r2SCAN run on MgZn₃S₂Se₂ [R3m], +0.5% uniaxial strain parallel to [0001] finished: lattice constant a = 3.941 Å, lattice constant c = 39.18 Å, density = 4.183 g/cm³, mean distance to the nearest neighbour = 2.404 Å, shortest distance from S to its first shell of neighbours = 2.337 Å, longest distance from S to its first shell of neighbours = 2.459 Å
r2SCAN+D3(BJ) run on ε-InSe, +1% uniaxial strain parallel to [112̄0] finished: lattice constant a = 4.024 Å, lattice constant c = 16.83 Å, density = 5.420 g/cm³, mean distance to the nearest neighbour = 2.643 Å, shortest distance from In to its first shell of neighbours = 2.643 Å, longest distance from In to its first shell of neighbours = 2.787 Å; vs experiment: unstrained InSe (P-6m2): a = 4.005, c = 16.64 Å (X-ray diffraction); unstrained InSe (rhombohedral, R3m): density 5.59 g/cm³
r2SCAN run on V₂Pt₃Zn [P4/mmm] finished: lattice constant a = 2.728 Å, lattice constant c = 11.34 Å, density = 14.81 g/cm³, mean distance to the nearest neighbour = 2.683 Å
PBEsol run on infinite-layer LaNiO₂ finished: lattice constant a = 3.882 Å, lattice constant c = 3.355 Å, density = 7.538 g/cm³, mean distance to the nearest neighbour = 2.097 Å, shortest distance from O to its first shell of neighbours = 1.941 Å, longest distance from O to its first shell of neighbours = 1.941 Å; vs experiment: a = 3.958, c = 3.363 Å (infinite-layer tetragonal, 300 K, powder XRD)
r2SCAN+D3(BJ) run on ZrPt₂S₂Se₄ [P3m1] finished: lattice constant a = 3.688 Å, lattice constant c = 16.51 Å, density = 7.357 g/cm³, mean distance to the nearest neighbour = 2.518 Å, shortest distance from S to its first shell of neighbours = 2.429 Å, longest distance from S to its first shell of neighbours = 2.560 Å
r2SCAN run on Ca3N2 [R-3c] finished: lattice constant a = 6.161 Å, lattice constant c = 16.51 Å, density = 2.721 g/cm³, mean distance to the nearest neighbour = 2.402 Å, mean distance from Ca to its 4 nearest neighbours = 2.460 Å; vs experiment: a = 6.199, c = 16.63 Å; Ca3N2 (γ): density 2.63 g/cm³ (X-ray)
r2SCAN run on Ta₂WMoP₄ [Amm2] finished: lattice constant a = 3.275 Å, lattice constant b = 6.487 Å, lattice constant c = 11.36 Å, density = 10.53 g/cm³, mean distance to the nearest neighbour = 2.483 Å
r2SCAN run on Mg₃Zn₂ [P3̄m1] finished: lattice constant a = 4.553 Å, lattice constant c = 5.477 Å, density = 3.440 g/cm³, mean distance to the nearest neighbour = 2.721 Å
r2SCAN run on Cu₂CdHfSe₂Te₂ [Fmm2], -0.5% biaxial strain parallel to (001) finished: lattice constant a = 8.475 Å, lattice constant b = 8.534 Å, lattice constant c = 11.94 Å, density = 6.393 g/cm³, mean distance to the nearest neighbour = 2.522 Å, shortest distance from Hf to its first shell of neighbours = 2.536 Å
r2SCAN run on Cu2HgTiSSe3 [Cm] finished: lattice constant a = 8.048 Å, lattice constant b = 8.050 Å, lattice constant c = 6.840 Å, density = 5.938 g/cm³, mean distance to the nearest neighbour = 2.369 Å, β of the conventional cell = 125.6 °
r2SCAN run on NaZr2BiTe2 [R-3m] finished: lattice constant a = 4.214 Å, lattice constant c = 32.91 Å, density = 6.591 g/cm³, mean distance to the nearest neighbour = 3.001 Å, shortest distance from Na to its first shell of neighbours = 3.215 Å, longest distance from Na to its first shell of neighbours = 3.215 Å
r2SCAN run on Nb₂PdSi₂ [Immm], +0.75% uniaxial strain parallel to [100] finished: lattice constant a = 3.798 Å, lattice constant b = 5.209 Å, lattice constant c = 7.709 Å, density = 7.587 g/cm³, mean distance to the nearest neighbour = 2.492 Å, shortest distance from Nb to its first shell of neighbours = 2.702 Å
r2SCAN run on RuN2 [Pnnm] finished: lattice constant a = 4.066 Å, lattice constant b = 4.887 Å, lattice constant c = 2.710 Å, density = 7.960 g/cm³, mean distance to the nearest neighbour = 1.574 Å, shortest distance from N to its first shell of neighbours = 1.331 Å; vs experiment: a = 4.073, b = 4.888, c = 2.707 Å (on the paper's own axes)
HSE06 run on α-SnS, +3% biaxial strain parallel to (001) finished: lattice constant a = 11.74 Å, lattice constant b = 4.084 Å, lattice constant c = 4.320 Å, density = 4.836 g/cm³, mean distance to the nearest neighbour = 2.600 Å, shortest distance from Sn to its first shell of neighbours = 2.600 Å; vs experiment: SnS (Pnma): a = 11.19, b = 3.98, c = 4.33 Å (295 K, synchrotron powder XRD, on the paper's own axes); unstrained SnS (orthorhombic, Pnma): density 5.08 g/cm³
r2SCAN run on Al₂B₆N₅P₃ [P3m1], -4.5% biaxial strain parallel to (0001) finished: lattice constant a = 2.820 Å, lattice constant c = 19.95 Å, density = 3.406 g/cm³, mean distance to the nearest neighbour = 1.678 Å, shortest distance from N to its first shell of neighbours = 1.545 Å, longest distance from N to its first shell of neighbours = 1.849 Å
r2SCAN run on Ga₄As₃Bi [P4̄3m] finished: lattice constant a = 5.838 Å, density = 5.947 g/cm³, mean distance to the nearest neighbour = 2.511 Å
r2SCAN run on RbNaPtC₂ [P3m1] finished: lattice constant a = 5.085 Å, lattice constant c = 5.185 Å, density = 4.685 g/cm³, mean distance to the nearest neighbour = 2.099 Å, mean distance from Na to its 12 nearest neighbours = 3.440 Å
r2SCAN run on Ni₂Al₃ [I4/mmm] finished: lattice constant a = 2.968 Å, lattice constant c = 14.14 Å, density = 5.285 g/cm³, mean distance to the nearest neighbour = 2.458 Å, mean distance from Ni to its 8 nearest neighbours = 2.493 Å; vs experiment: Ni2Al3 (P-3m1): density 4.9 g/cm³
r2SCAN run on BaP3 [C2/m] finished: lattice constant a = 11.75 Å, lattice constant b = 7.693 Å, lattice constant c = 4.779 Å, density = 3.831 g/cm³, mean distance to the nearest neighbour = 2.443 Å, β of the conventional cell = 112.4 °
r2SCAN run on Ti₂VSi₃ [Amm2], external pressure of 8 GPa finished: lattice constant a = 3.522 Å, lattice constant b = 3.691 Å, lattice constant c = 12.20 Å, density = 4.836 g/cm³, mean distance to the nearest neighbour = 2.554 Å, shortest distance from Ti to its first shell of neighbours = 2.551 Å
r2SCAN run on zinc-blende CdTe, -2% biaxial strain parallel to (111) finished: lattice constant a = 6.508 Å, density = 5.790 g/cm³, mean distance to the nearest neighbour = 2.815 Å, shortest distance from Te to its first shell of neighbours = 2.815 Å, longest distance from Te to its first shell of neighbours = 2.829 Å, strain normal to the (111) plane = 1.636 %; vs experiment: unstrained CdTe (F-43m): density 6 g/cm³ (300 K); unstrained CdTe (sphalerite, F-43m): a = 6.477 Å (298 K)
HSE06 run on MgHgZn₂Te₄ [Cm] finished: lattice constant a = 16.51 Å, lattice constant b = 4.463 Å, lattice constant c = 7.757 Å, density = 5.667 g/cm³, mean distance to the nearest neighbour = 2.703 Å, β of the conventional cell = 117.4 °
r2SCAN+D3(BJ) run on N2SeS2O2 [C2/c], at 0.5 GPa finished: lattice constant a = 16.10 Å, lattice constant b = 4.404 Å, lattice constant c = 6.813 Å, density = 2.822 g/cm³, mean distance to the nearest neighbour = 1.536 Å, shortest distance from Se to its first shell of neighbours = 1.813 Å
r2SCAN run on Au2CuSbSe4 [I-42m], at 1 GPa finished: lattice constant a = 5.785 Å, lattice constant c = 11.99 Å, density = 7.407 g/cm³, mean distance to the nearest neighbour = 2.463 Å, shortest distance from Cu to its first shell of neighbours = 2.387 Å, longest distance from Cu to its first shell of neighbours = 2.387 Å
r2SCAN run on InAl₄P₅ [I4̄] finished: lattice constant a = 8.783 Å, lattice constant c = 5.562 Å, density = 2.923 g/cm³, mean distance to the nearest neighbour = 2.388 Å
r2SCAN run on Mg₂SiO₄ [Cmc2₁], external pressure of 20 GPa finished: lattice constant a = 2.691 Å, lattice constant b = 9.077 Å, lattice constant c = 9.124 Å, density = 4.194 g/cm³, mean distance to the nearest neighbour = 1.805 Å, shortest distance from Si to its first shell of neighbours = 1.681 Å; vs experiment: Mg2SiO4 (olivine, Pnma) at ambient pressure: density 3.27 g/cm³
r2SCAN run on K3RbGe2As4 [Cm], -1% uniaxial strain along [100] finished: lattice constant a = 15.11 Å, lattice constant b = 6.582 Å, lattice constant c = 7.114 Å, density = 3.415 g/cm³, mean distance to the nearest neighbour = 2.850 Å, shortest distance from Rb to its first shell of neighbours = 3.469 Å
r2SCAN run on Al₃AsSb₂ [I4̄m2], +3% uniaxial strain parallel to [001] finished: lattice constant a = 4.217 Å, lattice constant c = 18.56 Å, density = 4.018 g/cm³, mean distance to the nearest neighbour = 2.594 Å, shortest distance from Sb to its first shell of neighbours = 2.661 Å, longest distance from Sb to its first shell of neighbours = 2.661 Å
r2SCAN run on Te2SeSO8 [Cm] finished: lattice constant a = 13.06 Å, lattice constant b = 6.665 Å, density = 4.448 g/cm³, mean distance to the nearest neighbour = 1.717 Å, β of the conventional cell = 108.3 °, mean distance from Te to its 5 nearest neighbours = 2.086 Å
r2SCAN run on CsSiS₃ [P1̄], -1.5% uniaxial strain parallel to [100] finished: lattice constant a = 6.120 Å, lattice constant b = 7.040 Å, lattice constant c = 7.833 Å, density = 3.022 g/cm³, mean distance to the nearest neighbour = 2.419 Å, shortest distance from S to its first shell of neighbours = 2.143 Å
r2SCAN run on Ga₃AlN₂P₂ [Amm2] finished: lattice constant a = 3.508 Å, lattice constant b = 7.062 Å, lattice constant c = 9.872 Å, density = 4.429 g/cm³, mean distance to the nearest neighbour = 2.079 Å, mean distance from Ga to its 4 nearest neighbours = 2.164 Å
r2SCAN run on BaSr₃Mg₂Sb₄ [Cm] finished: lattice constant a = 17.76 Å, lattice constant b = 4.796 Å, lattice constant c = 8.362 Å, density = 4.363 g/cm³, mean distance to the nearest neighbour = 3.069 Å, β of the conventional cell = 90.47 °